Calculated properties

1. YbPdAg4 (F-43m): r2SCAN volume 19.0 Å³ per atom
2. LiCa4P3N6 (Im-3m): SCAN+rVV10 density of states within about 0.4 eV of the Fermi level 0.328 states/eV per atom
3. LiFeZr2O6 (R3): Hartree-Fock lowest optical phonon at the zone centre (negative if imaginary) 159.2 cm⁻¹
4. La4Ga2N (I4/mmm): PBEsol volume 26.9 Å³ per atom
5. chalcopyrite CuGaS2: HSE06 volume 18.9 Å³ per atom; vs measured: volume 18.72 Å³/atom (diffraction)
6. RbLiZnF6 (P312), -1.5% uniaxial strain along [0001]: PBEsol lowest optical phonon at the zone centre (negative if imaginary) 61.60 cm⁻¹
7. CaLaCdCu (F-43m): HSE06 (remark: doubtful: it includes the strain energy of another functional's geometry) formation energy -0.22 eV per atom
8. RuPSe (P2_1/c): GLLB-SC calculated smallest direct gap 1.021 eV
9. MoNb2N3 (P6_3/mmc): HISS density of states within about 0.4 eV of the Fermi level 0.293 states/eV per atom
10. AgCuAl2 (R3m): r2SCAN lattice constant a 2.850 Å, lattice constant c 25.45 Å, density 6.272 g/cm³, mean distance to the nearest neighbour 2.622 Å
11. Cd4ZnS5 (I-4m2): SevenNet-0 (machine-learned potential) lowest optical phonon at the zone centre (negative if imaginary) 41.46 cm⁻¹
12. TaNb2Au6In3 (Cmmm): r2SCAN lattice constant a 4.302 Å, lattice constant b 12.85 Å, lattice constant c 8.033 Å, density 14.16 g/cm³, mean distance to the nearest neighbour 2.899 Å
13. Nb3N5 (Cmcm): HSE06 formation energy -0.95 eV per atom
14. ZrP2O6F2 (P-3m1), +2% isotropic strain within the (0001) plane: rVV10 (remark: without LO-TO splitting) highest zone-center phonon 1070 cm⁻¹
15. BaMg3Te4 (P6_3/mmc): SevenNet-0 (machine-learned potential) volume 30.5 Å³ per atom
16. TiV3 (P4/mmm): vdW-DF3-opt1 elastic constant C13 141.6 GPa, elastic constant C33 227.3 GPa, elastic constant C44 16.44 GPa, Poisson's ratio (Hill average) 0.427, longitudinal speed of sound in a polycrystal 5.825 km/s, transverse speed of sound in a polycrystal 2.083 km/s
17. AgAlTe2O8 (C2/m): r2SCAN formation energy -1.22 eV per atom
18. ScNi2Si2 (I4/mmm): PBEsol volume 13.5 Å³ per atom
19. NbCu2 (Immm): WC density of states within about 0.2 eV of the Fermi level 0.562 states/eV per atom, mean Fermi velocity 3.948 10⁵ m/s
20. GaAl3As2PSb (Pm), -1% isotropic strain within the (001) plane: HSE06 calculated smallest direct gap 0.926 eV, energy relative to the unstrained cell 2.412 meV/atom, mean in-plane stress, positive in tension -1.645 GPa
21. AgCoP (F-43m): r2SCAN (remark: without LO-TO splitting) highest zone-center phonon 267 cm⁻¹
22. Zn3SeTe2 (Imm2): PBEsol volume 26.0 Å³ per atom
23. Ba2RuRhGe2 (P-4m2): r2SCAN (remark: doubtful: it relaxed to a cell whose proportions differ from the given one's by over 8%) formation energy -0.64 eV per atom
24. LaAgPt2Zn2 (Cccm): rev-vdW-DF2 (remark: doubtful: it includes the strain energy of another functional's geometry) formation energy -0.60 eV per atom